First-principles data

When C3A (I4/mmm) (ion: O, by: vacancy, directions: 1) is calculated with a learned potential (on structures that it relaxed and DFT didn't), the O vacancy migration barrier along the lowest-energy path (machine-learning potential) is 0.32 eV. We ran r2SCAN meta-GGA on Ba2Ni3N2 (Aea2) and found that its volumetric mass density is 5.90 g/cc, its decomposition energy ΔE<sub>d</sub> (compound minus competing phases) is 18 meV/atom, its cohesive energy of the solid is 4.44 eV atom⁻¹ and its DOS(E<sub>F</sub>) is 0.37 per eV per atom. We ran derived from r2SCAN and from AFQMC on cohesion (with the RPA's size correction) on tetragonal yttrium(III) phosphate and found that its cohesive energy density (CED) by auxiliary-field QMC is 0.5416 eV/Å³. We ran the RPA on formation and cohesion (on r2SCAN's orbitals) on yttrium sesquioxide (R-3c) and found that its RPA atomization energy per atom is 7.05 eV atom⁻¹ and its RPA energy of formation ΔE<sub>f</sub> is -3.87 eV atom⁻¹. Measurements on Y2O3 (Ia-3) find a cohesive energy of 6.92 eV per atom. Measurements on Y2O3 (cubic, Ia-3) find a formation enthalpy of -1905 kJ/mol (298 K). We ran r2SCAN+U on a (10-10) slab of Zn<sub>2</sub>Mn<sub>3</sub>O<sub>8</sub> (P6<sub>3</sub>mc) and found that its electron work function is 6.6 eV. When PbNdO (P4/nmm) is calculated with r2SCAN+rVV10 (remark: 4f moments left out), the net spin moment is 0.0 Bohr magnetons per atom. When IrAsTe (P2<sub>1</sub>3) is calculated with r2SCAN meta-GGA, the net spin moment is 0.0 Bohr magnetons per atom. We ran HSE06 hybrid DFT on B3 zinc monoxide and found that its V/N is 12 Å³ per atom. Experiment gives ZnO (P63mc) a volume of 11.90 Å³/atom (293 K, diffraction). When Cd<sub>5</sub>Te<sub>4</sub>Se (R3m) is calculated with r2SCAN+rVV10, the volumetric mass density is 5.74 g/cc, the decomposition energy ΔE<sub>d</sub> (compound minus competing phases) is 11 meV/atom and the cohesive energy of the solid is 2.48 eV atom⁻¹. When Ag<sub>2</sub>CuPO<sub>4</sub> (P1) is calculated with r2SCAN meta-GGA, the formation energy from the elements is -1.2 eV atom⁻¹. We ran derived from G0W0@HSE06 on ZnAlSbTe (Pmm2) and found that its one-shot GW bandgap correction ΔE<sub>g</sub> on top of HSE06 is 0.38 eV. When Hf<sub>3</sub>GeC<sub>2</sub> (P6<sub>3</sub>/mmc) is calculated with r2SCAN meta-GGA, the formation energy from the elements is -1.0 eV atom⁻¹. We ran the RPA on a reaction (on r2SCAN's orbitals) on CaCuP (P63/mmc) and found that its energy released on reaction with solid S (RPA) is 2.31 eV per S atom. When a (11-20) slab of lithium rubidium molybdate (P6<sub>3</sub>) is calculated with r2SCAN meta-GGA, the surface formation energy is 0.3 J/m2. When HfCu<sub>2</sub>P<sub>2</sub> (P-3m1) is calculated with r2SCAN meta-GGA, the G-modulus is 70 GPa and the elastic modulus (E) is 180 GPa. We ran r2SCAN+U on K2NiF4-type SrLaCoO<sub>4</sub> (I4mm) and found that its volumetric mass density is 6.53 g/cc.